First-principles data

## Mg2CdZnO4 (Cmmm)
LDA results
energy of formation: -2.40 eV/atom

## CO2 (Pbcn, no. 60), pressure: 4 GPa
r2SCAN+D3(BJ) results
volume: 11.4 Å³/atom
experimental value: CO2 (Pa-3) at ambient pressure: volume = 14.82 Å³/atom (150 K, diffraction)